Simulation summary

DFT-PBEsol run on cubic IrCoAl2 (Fm-3m, cubic) finished: average volume per atom = 12.5 Å^3/atom
DFT-PBE run on ScInN2 (R-3m) finished: c13 = 88.83 GPa, c33 = 339.4 GPa, c44 = 76.88 GPa, ν_VRH = 0.264, polycrystalline longitudinal sound velocity = 7.023 km/s, isotropic aggregate VS = 3.978 km/s
DFT-PBE run on rhombohedral Ba2N (R-3m, rhombohedral), under 1 GPa pressure finished: bulk resistivity × MFP, basal plane = 23.72 10⁻¹⁶ Ω m², ρ0λ along c = 88.13 10⁻¹⁶ Ω m²
PET-MAD-S 1.6 (machine-learned potential) run on WO3 (Pm-3m), on the lattice of ReO3 finished: lowest q = 0 optical phonon frequency ν_opt (minus sign if imaginary) = -214.4 cm-1
PET-MAD-S 1.6 (machine-learned potential) run on tetragonal CuInO2 (P4/mmm, tetragonal), under 12 GPa pressure finished: average volume per atom = 10.8 Å^3/atom [experiment: CuInO2 (R-3m) at ambient pressure: volume = 13.60 Å³/atom (diffraction)]
DFT-PBEsol run on rhombohedral LuGdTe2 (R-3m, rhombohedral) finished: ρ = 8.812 g/cm3, mean nearest-neighbour (NN) spacing = 3.003 angstrom, cell length a = 4.269 angstrom, lattice parameter c = 21.04 angstrom, average of the 6 shortest interatomic distances from the Gd site = 3.071 angstrom
DFT-HSE06 run on monoclinic TiRuO4 (P2_1/c, monoclinic) finished: net magnetization = 0.33 μ_B/atom
DFT-PBEsol run on rhombohedral Sc2GaAlO6 (R3, rhombohedral) (remark: without LO-TO splitting) finished: maximum zone-center phonon frequency (no LO-TO splitting) = 664 cm-1
DFT-PBEsol run on orthorhombic Nb2Se5 (Pmmn, orthorhombic) finished: average volume per atom = 29.1 Å^3/atom
DFT-PBEsol run on tetragonal In3Al2P5 (I-4m2, tetragonal), biaxially strained by +1% in the (001) plane finished: average volume per atom = 23.5 Å^3/atom
AM05 run on monoclinic WS2 (P2_1/c, monoclinic), -2% [001] uniaxial strain finished: average volume per atom = 16.5 Å^3/atom [experiment: unstrained WS2 (R3m): volume = 17.74 Å³/atom (diffraction)]
rigid-ion Morse (force field) run on monoclinic SnSi3O8 (C2/m, monoclinic), -1% [010] uniaxial strain finished: average volume per atom = 9.1 Å^3/atom
DFT (LDA) run on Cd6SeTe5 (P3m1) finished: average volume per atom = 32.5 Å^3/atom
SCAN run on monoclinic Sc3InN4 (P2_1/m, monoclinic), uniaxially strained by +1.5% along [100], zero transverse strain finished: calculated band gap = 1.27 eV
PBE+D3(BJ) run on hexagonal InS (P6_3/mmc, hexagonal), under 1.5 GPa pressure finished: electronic density of states near the Fermi level (within about 0.2 eV) = 0.473 states/eV per atom, mean carrier speed at the Fermi energy = 5.723 10⁵ m/s, enthalpy difference with respect to the C2/m structure = 252.0 meV per atom
DFT (LDA) run on monoclinic SnPtS2Se2 (P2/m, monoclinic) finished: heat of formation = -0.49 eV/atom
HSE06@PBE run on MoSeTe, two-dimensional crystal, biaxially strained in plane by +2.4% finished: ionization potential = 5.24 eV
PET-OMAD-S (machine-learned potential) run on trigonal NbTa5C6 (P-3m1, trigonal) finished: Hill-averaged shear modulus GH = 151.2 GPa, polycrystalline Young's modulus (Hill) = 388.7 GPa, c11 = 494.5 GPa, c12 = 181.0 GPa, c13 = 231.2 GPa, c33 = 437.7 GPa
PW91 run on trigonal InGaN2 (P3m1, trigonal) finished: electron band mass = 0.06 m₀
DFT-r2SCAN run on tetragonal ZrTiN2 (P4/mmm, tetragonal), -1.5% [001] uniaxial strain finished: electronic density of states near the Fermi level (within about 0.2 eV) = 0.405 states/eV per atom, mean carrier speed at the Fermi energy = 7.541 10⁵ m/s, energy difference ΔE with respect to the unstrained lattice = 4.264 meV per atom, tension-positive uniaxial stress = -8.409 GPa
DFT-PBE run on trigonal AuNiPdSn (P3m1, trigonal), biaxially strained by +2.4% in the (11-20) plane finished: electronic density of states near the Fermi level (within about 0.2 eV) = 0.527 states/eV per atom, mean carrier speed at the Fermi energy = 4.582 10⁵ m/s, energy difference ΔE with respect to the unstrained lattice = 4.193 meV per atom, mean biaxial stress (tension positive) = 1.109 GPa
DFT-PBE run on hexagonal SnC (P-6m2, hexagonal) finished: average volume per atom = 14.8 Å^3/atom
PBE+rVV10L run on hexagonal MnSe (P6_3/mmc, hexagonal) (remark: not the ground state) finished: average volume per atom = 18.6 Å^3/atom [experiment: MnSe (P63mc): volume = 24.70 Å³/atom (diffraction)]
rigid-ion Morse (force field) run on GeSi3O8 (C2), -1.6% uniaxial strain along [010] finished: energy difference ΔE with respect to the unstrained lattice = 0.470 meV per atom, tension-positive uniaxial stress = -0.642 GPa
PBE+U run on orthorhombic Co2BO3F (Pnma, orthorhombic) finished: average volume per atom = 10.3 Å^3/atom
DFT (LDA) run on TiWO5 (Amm2) (remark: doubtful: the cell's symmetry or starting geometry may have kept it from a lower structure) finished: electronic density of states near the Fermi level (within about 0.2 eV) = 0.088 states/eV per atom
DFT-PBEsol run on Hf2Se3S, two-dimensional crystal finished: conduction band minimum below the vacuum level = 5.12 eV
DFT (LDA) run on hexagonal Ga2SeS (P-6m2, hexagonal), P-6m2 ordering, 33% unlike pairs finished: calculated band gap = 0.80 eV
DFT-r2SCAN run on tetragonal La2IrIn8 (P4/mmm, tetragonal) finished: average volume per atom = 25.3 Å^3/atom [experiment: volume = 24.79 Å³/atom (293 K, diffraction)]
PET-OMAD-S (machine-learned potential) run on tetragonal ZnCd2 (I4/mcm, tetragonal) finished: c44 = 5.62 GPa
PET-OMAD-S (machine-learned potential) run on trigonal BeCdNCl (P3m1, trigonal), under 20 GPa pressure finished: average volume per atom = 13.6 Å^3/atom
DFT (LDA) run on Mg2Bi (P-6m2) finished: incompressibility = 41 GPa